formula  space group  system  theory  remark  result  lab value
Sn2Pd3Au2  C2/m, no. 12  (001) surface plane, film thickness 13.0 Å  HSE  doubtful: it includes the strain energy of another functional's geometry  E_surf 0.9 J m⁻²  -
Pt2GeSi  Pmc2_1, no. 26  (010) surface plane, film thickness 12.0 Å  r²SCAN  -  electron work function 4.7 eV  -
BiTaO4  P-1  -  LDA  -  computed maximum bandgap in the neighbourhood of the Fermi energy 2.862 eV; computed occupied-unoccupied gap 2.862 eV  band gap = 3.06 eV (powder, UV-vis diffuse reflectance)
In2ScY2  P4/mbm, no. 127  -  LDA  doubtful: it includes the strain energy of another functional's geometry  formation energy -0.5 eV/atom  -
Ta2CuO6  P-1, no. 2  (100) surface plane, film thickness 14.6 Å  HSE  not the ground state  net magnetization 0.1 μB per atom  -
Bi3LiO4At2  Amm2, no. 38  (110) surface plane, film thickness 5.9 Å  r2SCAN+D3(BJ)  -  E_surf 0.6 J m⁻²  -
Sr4Sb2N  -  (100)-oriented slab, thickness ≈ 10 Å, indices referred to the ordered cell  BEEF-vdW  -  electron work function 3.8 eV  -
B2 CuPd  Pm-3m, no. 221  -  WC  -  D(E) averaged from about 0.4 eV below to about 0.4 eV above E_F 1.155 states/eV per atom  -
BiSc2SbTe6  Cm, no. 8  ultrathin sheet, 2 layers thick  HSEsol  -  computed bandgap energy 1.1 eV  -
MoRb2O2S2  C2/c, no. 15  (001) surface plane, film thickness 4.2 Å  GGA-PBEsol  -  E_surf 0.1 J m⁻²  -
Al4Ga3In3P6Sb4  Cm, no. 8  -  SCAN  doubtful: it includes the strain energy of another functional's geometry  formation energy -0.3 eV/atom  -
La3Bi7  Cmmm  (100) surface, 9.7 Å film  HISS  -  computed bandgap energy 0.0 eV  -